Computed values

CoNiPdSi8W (R3m, rhombohedral)
functional: PET-OMat-S (machine-learned potential)
remark: without LO-TO splitting
highest phonon wavenumber at q = 0 (without LO–TO splitting): 392 cm-1

GaAs (P63/mmc)
functional: PET-OMat-S (machine-learned potential)
arithmetic mean of the Voigt and Reuss shear moduli: 11.59 GPa
Young's modulus E in the Hill approximation: 33.04 GPa
energy relative to zinc blende: 332.2 meV atom⁻¹
experimental value: GaAs (F-43m): shear modulus = 46.6 GPa, Young's modulus = 116 GPa

Ge2O8PbSi (P2, monoclinic)
functional: PBEsol
volume: 10.1 A^3/atom

hafnium zirconium aluminum nitride (HfZrAlN3) (P3m1, trigonal)
functional: LDA
D(E) averaged from about 0.4 eV below to about 0.4 eV above E_F: 0.175 states/eV per atom

lutetium indium gallium oxide (LuInGa2O6) (P-3m1, trigonal), -3% biaxial (0001) strain at constant perpendicular cell length
functional: PBEsol
remark: doubtful
E_strained − E_unstrained: 30.91 meV atom⁻¹

hafnium titanium boride (Hf3TiB4) (Cmmm, orthorhombic), under an applied pressure of 9 GPa
functional: r2SCAN
volume: 12.8 A^3/atom

cobalt nickel oxide (CoNiO2) (R-3m, rhombohedral), uniaxial strain ε = +1.5% along [0001]
functional: PBEsol
volume: 8.8 A^3/atom

β-manganese dioxide, +2% axial strain along [001] at fixed cross-section
functional: revPBE
net magnetic moment μ: 0.00 Bohr magnetons per atom

BrClTl2 (R-3m, rhombohedral)
functional: PBEsol
remark: without LO-TO splitting
highest phonon wavenumber at q = 0 (without LO–TO splitting): 127 cm-1

CoNi3Si4 (R3), +2% biaxial strain in the (0001) plane
functional: r2SCAN
D(E) averaged from about 0.2 eV below to about 0.2 eV above E_F: 0.274 states/eV per atom

Heusler Co2GaMn, under an applied pressure of 12 GPa
functional: PBE
net magnetic moment μ: 1.02 Bohr magnetons per atom
experimental value: Co2GaMn (cubic Heusler, Fm-3m) at ambient pressure: saturation moment per atom = 1 μB

lead aluminum zirconium oxide (PbAl2ZrO6) (I-42m, tetragonal)
functional: PBE
E_f: -2.56 eV/atom

strontium hafnium titanium oxide (Sr2HfTiO6) (P4/mmm, tetragonal), under an applied pressure of 3 GPa
functional: r2SCAN
volume: 12.8 A^3/atom

Ge3Si5 (P-43m, cubic), ε_biax = +1.2% in the (111) plane
functional: revPBE
electron effective mass: 0.33 mₑ

rock-salt lead telluride
functional: PET-OMAD-S (machine-learned potential)
bulk modulus B_0: 39 GPa
experimental value: bulk modulus = 41 GPa (cubic, polycrystal, 293 K)

rock-salt PbSe (Fm-3m), +1% biaxial strain in the (111) plane
functional: PBEsol
E_strained − E_unstrained: 1.348 meV atom⁻¹
average of the two in-plane principal stresses (tension taken as positive): 0.712 GPa

Ca3FeN3 (P63/m), +0.5% biaxial strain in the (0001) plane
functional: PBEsol
unit-cell parameter a: 7.142 Å
c: 4.920 Å
crystallographic density D_x: 3.333 g/cm3
average nearest-neighbor distance ⟨d_NN⟩: 2.049 Å
d_min(Ca–first shell): 2.450 Å
longest Ca bond length in the first coordination shell: 2.602 Å

GeLaRu3Si (P6_3/mmc, hexagonal)
functional: SevenNet-l3i5 (machine-learned potential)
softest optical mode frequency at q = 0 (negative if unstable): -53.59 cm-1

O4SiSn (Cmmm, orthorhombic)
functional: MACE-MPA-0 (machine-learned potential)
bulk modulus B_0: 227 GPa

AlN (Fm-3m)
functional: PBEsol
hole effective mass m_h* harmonically averaged over directions: 0.577 mₑ

trigonal selenium (P3_221, trigonal), -3.6% biaxial (0001) strain at constant perpendicular cell length
functional: PBE+D3(BJ)
calculated bandgap: 0.25 eV
experimental value: unstrained Se (hexagonal, P3121): band gap = 1.74 eV (300 K)

Ag4CuPdIn2 (Pmm2)
functional: SevenNet-0 (machine-learned potential)
volume: 17.7 A^3/atom

barium vanadium sulfide (P6_3/mmc, hexagonal), [0001], [1-100] shear strain component = +1.5%
functional: SevenNet-l3i5 (machine-learned potential)
E_strained − E_unstrained: 0.008 meV atom⁻¹
shearing stress: 0.008 GPa

ZrNiAl intermetallic (P-62m, hexagonal)
functional: PET-MAD-S 1.6 (machine-learned potential)
volume: 15.9 A^3/atom